* Pd3Sc2Te3 in Imm2: r2SCAN+rVV10 volume per atom 23.3 Å³ per atom
* C14 CrBe2: r2SCAN E_f -0.27 eV per atom
* TiNb2Al in P42/mmc: r2SCAN ρ 6.31 g/cm³, energy relative to competing phases 52 meV per atom, cohesive energy of the solid 5.52 eV per atom, N(EF) 1.17 per eV per atom
* PbF2 (plumbous fluoride) in P63mc: PBEsol piezoelectric coefficient e33 along the direction of its maximum 1.85 C m⁻², maximum longitudinal piezoelectric strain coefficient 50.3 pC/N, largest g33 over all crystal orientations 175.7 mV m/N, largest shear piezoelectric strain constant 114.1 pC/N, dh 30.6 pC/N, maximum electromechanical coupling coefficient k_t² 26.7 %
* CsBH4 (cesium tetrahydridoborate) in P42/nmc: HSE06 computed smallest valence-to-conduction band separation at the same k-point 6.90 eV
* Li3Cu4CoO8 in C2/m: r2SCAN volume per atom 8.9 Å³ per atom
* Zr3Nb6Ge2C7 in P-3m1: PBEsol, quasi-harmonic to first order PBEsol coefficient of linear thermal expansion (CLTE) at 300 K, averaged over the three axes 6.4 10⁻⁶/K, average αL (PBEsol, 300–1000 K) 7.5 10⁻⁶/K, GGA-PBEsol mean Grüneisen coefficient at 300 K 1.77, PBEsol thermal pressure coefficient at 300 K 4.46 MPa/K
* maleevite (BaSi2B2O8): r2SCAN net magnetic moment μ 0.00 μB/atom
* LaSb5O12 in R-3m: r2SCAN ρ 6.12 g/cm³, energy relative to competing phases -21 meV per atom, cohesive energy of the solid 4.70 eV per atom
* pyrochlore lutetium digermanate: HSE06 computed smallest valence-to-conduction band separation at the same k-point 5.50 eV
* Tl3PO4 in P63: r2SCAN+rVV10 ρ 7.91 g/cm³, energy relative to competing phases -184 meV per atom, cohesive energy of the solid 4.45 eV per atom
* B2 ZrRu: r2SCAN volume per atom 17.3 Å³ per atom [observed: volume 17.21 Å³/atom (diffraction)]